Compound & Symmetry & measured & Functional & Mean atomic volume [Å^3/atom] \\
\hline
MnP-type MoAs & - & - & r2SCAN+rVV10 & 16.1 \\
S₃O₄Cl₄ & P1 & - & rev-vdW-DF2 & 24.3 \\
perovskite KMgH₃ & - & volume 13.04 Å³/atom (diffraction) & PBE & 13.0 \\
Mg3Fe3O8 & R-3m & - & r2SCAN & 10.3 \\
Sr2ThTiO6 & P21/c & - & r2SCAN & 14.4 \\
Hf₅CoIn₃ & P6₃/mcm & - & r2SCAN & 20.7 \\
VRhAs & Pnma & - & r2SCAN & 14.7 \\
Ni4Rh5H3 & Immm & - & r2SCAN & 10.0 \\
SrMnI₄ & I4₁/a & - & r2SCAN+U+rVV10 & 38.9 \\
Ba₄CaIn₂Sb & I4/mcm & - & PBEsol & 38.3 \\
RbNbO₃ & P4bm & RbNbO3 (P-1): volume 17.24 Å³/atom (diffraction) & r2SCAN+rVV10 & 13.5 \\
MnF₂ & Pbcn & MnF2 (P42/mnm): volume 13.11 Å³/atom (diffraction) & r2SCAN+U & 12.9 \\